Simulation summary

Measurements on BaTiO3 (P4mm) find a volume of 12.85 Å³/atom (diffraction). At the MACE-MPA-0 (machine-learned potential) level, tetragonal barium titanate shows a mean atomic volume of 13.4 A^3/atom.

According to PET-OMat-S (machine-learned potential), Al4TiC4 (space group P-3m1) (+3% uniaxial strain along [1-100]) has a mean atomic volume of 11.5 A^3/atom.

According to MACE-MPA-0 (machine-learned potential), LaGdB12 (space group No. 225) (uniaxial strain ∥ [110]: -1%) has a mean atomic volume of 10.2 A^3/atom.

At the PET-MAD-S 1.6 (machine-learned potential) level, HfSi3C2Ge2 (space group No. 156) shows a mean atomic volume of 14.8 A^3/atom.

At the PET-OMat-S (machine-learned potential) level, Mn6GaBi (space group No. 187) shows a mean atomic volume of 13.7 A^3/atom.

As measured, unstrained AlAs (F-43m) has a volume of 22.67 Å³/atom (diffraction). According to GFN1-xTB (tight binding), WZ aluminum arsenide (uniaxial strain ∥ [1-100]: +1.5%) has a mean atomic volume of 21.8 A^3/atom.

At the DFT-LDA level, ScInO3 (space group No. 194) shows a mean atomic volume of 12.4 A^3/atom.

At the SCAN level, HfSn3O8 (space group No. 111) (pressurized to 4 GPa) shows a mean atomic volume of 10.9 A^3/atom.

At the DFT (PBE) level, Bi2FeAlO6 (space group No. 146) (biaxial ε_∥ = +0.75%, (0001) plane) shows a mean atomic volume of 12.4 A^3/atom.

Experimentally, Cd (P63/mmc) has a volume of 21.59 Å³/atom (diffraction). At the r2SCAN+D3(BJ) level, Cd (space group R-3m) shows a mean atomic volume of 21.5 A^3/atom.

Measurements on unstrained Cu3Sn (Pmmn) find a volume of 14.05 Å³/atom (diffraction). According to MACE-MPA-0 (machine-learned potential), Cu3Sn (space group Pmmn) (-1.6% biaxial strain in the (001) plane) has a mean atomic volume of 14.3 A^3/atom.

According to GFN1-xTB (tight binding), GaAlP2 (space group P-4m2) (-1.5% uniaxial strain along [100]) has a mean atomic volume of 21.8 A^3/atom.

According to MACE-MPA-0 (machine-learned potential), WTi4C5 (space group No. 166) has a mean atomic volume of 10.2 A^3/atom.

Experimentally, LuS (Fm-3m) has a volume of 19.21 Å³/atom (diffraction). According to optB88-vdW, rock-salt lutetium monosulfide (space group No. 225) has a mean atomic volume of 19.3 A^3/atom.

At the DFT (PBEsol) level, HfWO5 (space group No. 6) (biaxial ε_∥ = -3%, (100) plane) shows a mean atomic volume of 13.0 A^3/atom.

At the MACE-MPA-0+D3(BJ) (machine-learned potential) level, YSc2N3 (space group No. 12) (biaxial ε_∥ = +1%, (001) plane) shows a mean atomic volume of 12.6 A^3/atom.

According to PET-OMat-S (machine-learned potential), Sn2PbSiGe4 (space group Pm) has a mean atomic volume of 28.7 A^3/atom.

At the DFT (PBE) level, MgCdSe2 (space group No. 156) shows a mean atomic volume of 28.2 A^3/atom.

According to DFT-LDA, ZrTi3O8 (space group No. 1) (biaxial ε_∥ = -1%, (001) plane) has a mean atomic volume of 11.6 A^3/atom.

According to DFT-LDA, Tl3BiCl6 (space group No. 225) has a mean atomic volume of 33.1 A^3/atom.

At the r2SCAN meta-GGA level, BaLa2TiO6 (space group No. 155) shows a mean atomic volume of 17.8 A^3/atom.

At the DFT-LDA level, Zr3Si2 (space group No. 127) shows a mean atomic volume of 17.9 A^3/atom.

At the PBE+D3 level, Cu2HgSiSe4 (space group I-4) shows a mean atomic volume of 23.1 A^3/atom.

At the PBE+D3(BJ) level, BiSbI6 (space group No. 146) shows a mean atomic volume of 41.3 A^3/atom.

According to DFT (PBE), TiAl (space group P-6m2) has a mean atomic volume of 16.7 A^3/atom.

At the GFN1-xTB (tight binding) level, Sn2SiGe3 (space group Imm2) (-0.5% biaxial strain in the (001) plane) shows a mean atomic volume of 26.2 A^3/atom.

According to r2SCAN+rVV10, FeSi-type cobalt monogermanide (pressurized to 8 GPa) has a mean atomic volume of 11.5 A^3/atom.

According to PET-OMAD-S (machine-learned potential), HfTaC2 (space group No. 12) (C2/m atomic arrangement) has a mean atomic volume of 11.5 A^3/atom.

According to MACE-MPA-0 (machine-learned potential), Bi2Pb2O7 (space group Fd-3m) has a mean atomic volume of 16.3 A^3/atom.

Measurements on C (P63/mmc) find a volume of 8.82 Å³/atom (diffraction). At the DFT-LDA level, graphite (C) (space group P63/mmc) shows a mean atomic volume of 8.6 A^3/atom.

According to PET-OMat-S (machine-learned potential), CdZnS2 (space group Pm) (-0.75% biaxial strain in the (001) plane) has a mean atomic volume of 22.9 A^3/atom.

In experiments on YNbO4 (C2/c), the volume is 12.22 Å³/atom (diffraction). At the MACE-MPA-0 (machine-learned potential) level, YNbO4 (yttrium niobate) (space group No. 4) shows a mean atomic volume of 12.5 A^3/atom.